{"formula": "Hf2ZrIn3", "case": "(010) film, about 13 Å thick ({110} on the underlying tetragonal axes), with Sn for the outermost In", "xc": "DFT-PBEsol", "work function [eV]": 3.78}
{"formula": "Ru₅Rh₃Pt₂", "sg": "P3m1, no. 156", "xc": "PET-OMat-S (machine-learned potential)", "bulk modulus [GPa]": 263}
{"formula": "V3Al", "sg": "Pm-3n", "xc": "DFT-r2SCAN", "lattice constant a [Å]": 4.786, "experimental value": "a = 4.83 Å (X-ray powder diffraction)"}
{"formula": "C₂N₂H₅Cl", "sg": "Cmc2₁, no. 36", "case": "2D sheet, 1 monolayer", "xc": "HSE06+D3", "calculated smallest direct gap [eV]": 6.546}
{"formula": "LaVO4", "sg": "P21/c", "case": "Ti substituting for La, 1 in 4", "xc": "DFT-PBEsol", "lattice constant a [Å]": 6.564, "lattice constant b [Å]": 7.471, "lattice constant c [Å]": 7.917, "mean distance from the doped site to its 9 nearest neighbours [Å]": 2.522, "change in volume per atom [%]": -1.969}
{"formula": "RuRh2", "sg": "P-3m1", "xc": "DFT-r2SCAN", "volume [Å³/atom]": 13.7}
{"formula": "ZrPtSi2", "sg": "Cmcm", "case": "Ga substituting for Si (3-fold site), 1 in 36", "xc": "DFT-r2SCAN", "remark": "doubtful", "substitution energy [eV]": 0.44}
{"formula": "Zr₂Ti₃Ge₄", "sg": "P2₁/c, no. 14", "case": "(0 1 0) face, 10.3 Å thick layer", "xc": "HSEsol", "density of states within about 0.2 eV of the Fermi level [states/eV per atom]": 0.496}
{"formula": "Ge₅Si₇", "sg": "Pm, no. 6", "case": "point defect B_Si (site 3 of 7), 1 out of 14", "xc": "DFT-r2SCAN", "lattice constant a [Å]": 5.450, "lattice constant b [Å]": 3.862, "lattice constant c [Å]": 11.63, "mean distance from the doped site to its 4 nearest neighbours [Å]": 2.096, "change in volume per atom [%]": -3.670}
{"formula": "Ca₃Mg₂Au₃", "sg": "P6₃/mcm, no. 193", "xc": "r²SCAN+SOC", "density of states within about 0.4 eV of the Fermi level [states/eV per atom]": 0.490}
{"formula": "Mo₃VS₆Se₂", "sg": "P3m1, no. 156", "case": "point defect Oᵢ⁰, 36-atom cell, chemical potentials of the pure elements", "xc": "DFT (LDA)", "remark": "doubtful: it includes the strain energy of another functional's geometry", "defect formation energy [eV]": -1.30}
{"formula": "La2Ni3AlGe4", "sg": "C222", "case": "Si substituting for Ge (site 1 of 3), 1 in 12", "xc": "MACE-MPA-0 (machine-learned potential)", "substitution energy [eV]": -0.23}